First-principles data

1. La3Tl3S3TeSe2 [Cm, No. 8]: MACE-MPA-0 (machine-learned potential) average volume per atom 32.4 Å3/atom
2. In4AlP5 [Imm2, No. 44]: BEEF-vdW average volume per atom 25.4 Å3/atom
3. Ca6Ni3Pd2Rh [Immm, No. 71]: r2SCAN+rVV10 average volume per atom 19.9 Å3/atom
4. palladium sulfide (PdS) [P42/mmc, No. 131]: TM average volume per atom 18.5 Å3/atom; vs experiment: PdS (P42/m): volume 17.07 Å³/atom (diffraction)
5. Hf2Pt2Se7Te [P3m1, No. 156]: rVV10 average volume per atom 24.7 Å3/atom
6. niobium diboride (NbB2) [Pmmn, No. 59]: r²SCAN average volume per atom 10.6 Å3/atom
7. Co6ZnGaSn4 [P6/mmm, No. 191]: r²SCAN (remark: doubtful) average volume per atom 16.4 Å3/atom
8. W2AlC [P63/mmc, No. 194]: HSE06 average volume per atom 13.1 Å3/atom
9. Mo4N3 [Cmmm, No. 65]: PBEsol average volume per atom 10.7 Å3/atom
10. RhAsSe [P213, No. 198], under biaxial strain of -1.5% in the (111) plane: PBEsol average volume per atom 17.0 Å3/atom
11. elpasolite K2LiAlH6, under biaxial strain of +1.6% in the (001) plane: r2SCAN+D3(BJ)-ATM average volume per atom 11.7 Å3/atom
12. Sc4GaN5 [R-3m]: r²SCAN average volume per atom 11.0 Å3/atom
13. In2GaP3 [Cmc21, No. 36]: PBEsol average volume per atom 23.5 Å3/atom
14. indium vanadate (InVO4) [Pnc2, No. 30]: r2SCAN+D3(BJ)+SOC average volume per atom 11.3 Å3/atom; vs experiment: InVO4 (Cmcm): volume 13.53 Å³/atom (diffraction)
15. PtCo4Pd [P2/m, No. 10]: r²SCAN average volume per atom 12.5 Å3/atom
16. perovskite potassium tantalate, starting from the Pm-3m structure: LDA average volume per atom 12.3 Å3/atom; vs experiment: volume 12.69 Å³/atom (298 K, diffraction)
17. Ba3HfSnPbO9 [P3m1, No. 156]: r²SCAN average volume per atom 14.8 Å3/atom
18. Sn3Si7 [I-4m2], at 0.5 GPa: HISS average volume per atom 23.5 Å3/atom
19. Rb2NaGaI4 [P2/m], at 1 GPa: PBEsol average volume per atom 38.0 Å3/atom
20. CdZn3S4 [R3m, No. 160], P = 1.5 GPa: Stillinger-Weber (force field) average volume per atom 20.6 Å3/atom
21. Cd3HgO4 [Pm-3m]: PET-OMAD-S (machine-learned potential) average volume per atom 13.3 Å3/atom
22. Pb6HfO8 [Fm-3m, No. 225]: HSE06 average volume per atom 18.0 Å3/atom
23. TiAg2Au [Fmmm, No. 69]: SevenNet-l3i5 (machine-learned potential) average volume per atom 17.7 Å3/atom
24. Mg2Pd [I4/mcm]: r²SCAN average volume per atom 18.8 Å3/atom
25. thortveitite-type indium disilicate, -1% strain applied along the [001] axis: optB86b-vdW average volume per atom 12.2 Å3/atom; vs experiment: unstrained In2Si2O7 (C2/m): volume 11.89 Å³/atom (300 K, diffraction)
26. InMnSn [P4/nmm, No. 129]: PBEsol average volume per atom 20.1 Å3/atom
27. Ba2SrCa7Cd2 [I4mm, No. 107]: HSEsol+SOC average volume per atom 41.3 Å3/atom
28. kesterite CuAgZnSnS4: PBEsol average volume per atom 20.8 Å3/atom
29. magnesium sulfide (MgS) [P42/mnm, No. 136], P = 4 GPa: r²SCAN average volume per atom 22.0 Å3/atom; vs experiment: MgS (Fm-3m) at ambient pressure: volume 17.61 Å³/atom (diffraction)
30. TiSi3O8 [P-4, No. 81]: HSE06 average volume per atom 17.5 Å3/atom
31. GaAl3N3P [Cm, No. 8], under biaxial strain of +3% in the (010) plane: LDA average volume per atom 13.0 Å3/atom
32. MnAl [P4/mmm]: HSEsol (remark: doubtful) average volume per atom 14.5 Å3/atom